| Compound | Space group | System | Functional | Remark | Result | experimental value |
|---|---|---|---|---|---|---|
| ordered Mg₀.₅Zn₀.₅SiP₂ | I4̄, No. 82 | gold-for-zinc substitution, sublattice concentration 1/5 | GGA-PBEsol | doubtful: the moment doesn't fit the electron count, so bands are partly filled on this k-mesh | M_tot per cell 0.886 Bohr magnetons; highest spin magnetic moment among all atomic sites 0.127 Bohr magnetons | - |
| B2 ScPd | - | - | vdW-DF2 | - | electronic density of states near the Fermi level (within about 0.4 eV) 0.784 states/eV per atom | - |
| ordered Mg₀.₂Cd₀.₈S₀.₆Se₀.₄ (112̄0) surface | R3m, No. 160 | 6.3-Å-thick slab | HSE | - | electron affinity χ 3.63 eV | - |
| PtNi₃Si₅ | P3m1, No. 156 | neutral missing nickel atom (next to 4 Si), cell size N_atoms = 36 | DFT-LDA | - | electronic density of states near the Fermi level (within about 0.4 eV) 0.292 states/eV per atom | - |
| Hf₂O (001) surface | Pnnm, No. 58 | 7.9-Å-thick slab | r2SCAN+D3(BJ) | - | electronic density of states near the Fermi level (within about 0.2 eV) 0.628 states/eV per atom | - |
| NiCu₁₅ | P6̄m2, No. 187 | neutral missing copper atom (site 1 of 5), supercell size: 48 atoms, chemical potential limit: Cu-rich | r2SCAN+rVV10 | - | energy of formation 1.25 eV | - |
| BaPtGe₃ | Fmm2, No. 42 | - | r²SCAN | - | lattice constant a 6.480 angstrom; b-axis lattice constant 6.521 angstrom; unit cell dimension c 10.24 angstrom; volumetric mass density 8.443 g/cc; mean nearest-neighbor separation 2.712 angstrom; average distance between Pt and its 5 nearest neighbours 2.539 angstrom | - |
| rutile molybdenum(IV) oxide (101) surface | - | 10.4-Å-thick slab | vdW-DF2 | doubtful | electron work function 4.69 eV | MoO2 (P21/c): work function = 5.9 eV (photoemission spectroscopy) |
| scheelite-type CaMoO4 | I41/a | (001) surface, 5.7 Å film | DFT-LDA | - | electron affinity χ 4.09 eV | - |
| Ba₂OsBiO₆ | R3̄, No. 148 | chlorine-for-oxygen substitution, sublattice concentration 1/18 | GGA-PBEsol | not the ground state | M_tot per cell 8 Bohr magnetons; highest spin magnetic moment among all atomic sites 1.405 Bohr magnetons | - |
| Sr₂TiPd₃As₄ | P4̄m2, No. 115 | neutral strontium antisite on the titanium site, 40-atom supercell, referenced to the pure elements | r2SCAN+rVV10 | - | energy of formation 0.19 eV | - |
| Y3In3TiS8 | R-3m | neutral Ti-on-In antisite, 30-atom cell | r2SCAN+rVV10 | - | theoretical maximum bandgap in the neighbourhood of the Fermi energy 0.351 eV; theoretical energy gap between occupied and unoccupied states 0.000 eV | - |
| Zr₂Ni₇ (001) surface | C2/m, No. 12 | 17.9-Å-thick slab | EAM (force field) | - | surface energy per unit area 2.02 J/m^2 | - |
| BNbO₄ | F4̄3m, No. 216 | - | DFT-LDA | - | mean high-frequency relative permittivity 2.847; long-wavelength refractive index n_∞ averaged over polarisation directions 1.687; extraordinary minus ordinary refractive index 0.000 | - |
| brannerite (UTi₂O₆) | - | - | r²SCAN | - | highest spin magnetic moment among all atomic sites 1.655 Bohr magnetons | - |
| CrPd₄Au₄ (100) surface | I4/mmm, No. 139 | 8.4-Å-thick slab | HSE | not the ground state | electron work function 4.82 eV | - |
| Ta₂WGe₃Si₃ | C2, No. 5 | - | OFR2 | - | electronic density of states near the Fermi level (within about 0.2 eV) 0.259 states/eV per atom | - |
| Cu₂PSe₄ | I4̄2m, No. 121 | - | SevenNet-l3i5 (machine-learned potential) | - | volume 23.7 Å³ per atom | - |
| Ba₅Ca | P6̄2m, No. 189 | - | HISS | - | electronic density of states near the Fermi level (within about 0.4 eV) 1.469 states/eV per atom; polycrystalline shear modulus in the Voigt-Reuss-Hill approximation 4.65 GPa; isotropic Young's modulus in the Voigt–Reuss–Hill (VRH) scheme 11.79 GPa; C11 14.64 GPa; C12 8.52 GPa; C13 1.49 GPa | - |
| Sn₃ZnO₄ | Amm2, No. 38 | 2D sheet, layer number N = 1 | HSE06+D3 | - | mean nearest-neighbor separation 2.085 angstrom; geometric thickness (center to center of the outermost atoms) 2.371 angstrom; lattice constant a 3.969 angstrom; b-axis lattice constant 7.320 angstrom | - |
| MoNi₂Zn | P4/mmm, No. 123 | - | r2SCAN+rVV10 | - | enthalpy of formation -0.12 eV per atom | - |
| Fe₅Ni₃ | Cmmm, No. 65 | neutral missing nickel atom (next to 10 Fe and 2 Ni), cell size N_atoms = 32 | r²SCAN | doubtful: it relaxed to a cell whose proportions differ from the given one's by over 8% | electronic density of states near the Fermi level (within about 0.4 eV) 0.719 states/eV per atom; spin polarization P close to the Fermi level -61.80 %; M_tot per cell 64.23 Bohr magnetons; highest spin magnetic moment among all atomic sites 3.013 Bohr magnetons | - |
| Heusler Rh₂NiSn | - | - | GGA-PBEsol | - | volume 14.2 Å³ per atom | volume = 14.44 Å³/atom (diffraction) |
| Y₂SnC (112̄0) surface | R3̄m, No. 166 | 5.4-Å-thick slab | r²SCAN | - | mean nearest-neighbor separation 2.540 angstrom; film thickness measured between the outermost atomic centers 3.487 angstrom; minimum atomic pair distance r_min 2.318 angstrom | - |